Compound & Symmetry & Case & Theory & Remark & Result & experiment \\
\hline
SnTe & Pnma & - & r2SCAN+rVV10 & - & shear modulus G 16 GPa; Young modulus 39 GPa & SnTe (Fm-3m): shear modulus = 20.8 GPa (isotropic average of measured elastic constants), Young's modulus = 51.2 GPa (ultrasonic pulse echo) \\
AsCs$_3$Se$_4$ & Pnma, #62 & start: r²SCAN & G₀W₀@r2SCAN & - & minimum direct gap from r²SCAN-based G₀W₀ 3.36 eV; direct QP gap minus fundamental QP gap (G_0W_0 from r2SCAN) 0.00 eV & - \\
CI$_2$Nb$_2$ & P$\bar{3}$m1, #164 & (0001) surface & r2SCAN+D4 & - & workfunction 3.88 eV & - \\
Ti2TaAu3C2 & R-3m & - & r2SCAN & - & mass per unit volume 12.98 g/cm^3; formation energy with respect to competing phases -7 meV atom⁻¹; atomization energy per atom 6.00 eV atom⁻¹; Fermi-level density of states 0.31 per eV per atom & - \\
RhAuCd2 & P4/mmm & - & r2SCAN & - & ΔE$_f$ -0.24 eV atom⁻¹ & - \\
MoNb$_2$O$_8$ & Cm, #8 & (100) surface & r2SCAN & may be polar & γ$_{surf}$ 0.81 J m⁻² & - \\
C$_{16}$Ca$_4$Hg$_2$KTl & C2/m, #12 & - & r2SCAN+rVV10 & - & bulk modulus K 83 GPa & - \\
C$_3$ScZr$_3$ & C2/m, #12 & dilute limit of O doping & r2SCAN+rVV10 & - & ΔH$_{sol}$(O on C site) -6.60 eV; enthalpy of solution of O substituting for C at the solubility limit 0.39 eV; ΔV per O-for-C substitution -4.5 Å³ & - \\
As$_3$LiO$_8$ & C2/c, #15 & - & r2SCAN+rVV10 & - & calculated band gap E$_g$ 2.14 eV & - \\
Bi$_2$CaO$_6$ & P$\bar{3}$1m, #162 & - & HSE06 & - & calculated minimum vertical gap between the valence and conduction bands 2.83 eV; calculated band gap in the presence of spin-orbit coupling 2.69 eV & - \\
Ho$_2$LaPrSb$_2$Se$_2$ & I4/mmm, #139 & - & r2SCAN & - & volume 28.8 Å³ per atom & - \\
Ba$_2$O$_{12}$Sb$_2$Sr$_2$TiZn & R$\bar{3}$, #148 & (11$\bar{2}$6) surface, against: water & band alignment (HSE06, as a correction to r2SCAN+rVV10) & about 1.1 eV more on a face of like energy & HSE06 driving force for photocatalytic H₂ evolution at pH 7 1.28 eV & - \\
Be$_2$O$_7$SiY$_2$ & C2/c, #15 & - & r2SCAN & - & ΔE$_f$ -3.34 eV atom⁻¹ & - \\
Al$_6$GaSb$_7$ & R3, #146 & H interstitial (H$_{\mathrm{i}}$) & r2SCAN+rVV10, against HSE06's band edges & - & depth of the defect's deepest level from the nearer band edge 0.56 eV; donor ionization energy ΔE$_D$ from the conduction band edge 1.14 eV; acceptor ionization energy 0.56 eV; defect formation energy of interstitial hydrogen in the +1 charge state for E$_F$ at the top of the valence band 1.37 eV & - \\
Au$_3$Hf$_3$Ta$_7$Ti$_2$ & Cmmm, #65 & - & PBEsol & - & shear modulus G 51 GPa; Young modulus 139 GPa & - \\
La3ThV4O12 & Pm & - & r2SCAN & - & shear modulus G 75 GPa; Young modulus 198 GPa & - \\
AgHgVO4 & C2/c & - & HSEsol & - & calculated band gap E$_g$ 3.00 eV & - \\
Hf$_2$O$_9$PtSr$_3$ & Cmcm, #63 & - & r2SCAN & - & shear modulus G 79 GPa; Young modulus 200 GPa & - \\
trivanadium pentoxide & Cmcm, #63 & - & r2SCAN+rVV10 & - & ΔE$_f$ -2.69 eV atom⁻¹ & V3O5 (P2/c): formation enthalpy = -1933 kJ/mol (298 K) \\
F$_2$HNZn$_2$ & Cc, #9 & - & HSE06 & - & calculated minimum vertical gap between the valence and conduction bands 3.74 eV & - \\
Cu$_2$F$_4$MgSe$_2$Sr$_4$Te$_2$ & P$\bar{4}$m2, #115 & - & HSE06 & - & ΔE$_f$ -2.41 eV atom⁻¹ & - \\
Hf$_3$N$_6$Si$_2$ & R$\bar{3}$m, #166 & (0001) surface & r2SCAN & - & workfunction 4.82 eV & - \\
SiW$_2$ & I4/mcm, #140 & - & r2SCAN & - & bulk modulus K 299 GPa & - \\
O$_{16}$ScSr$_8$V$_3$ & P$\bar{1}$, #2 & - & r2SCAN+U & - & calculated band gap E$_g$ 0.61 eV & - \\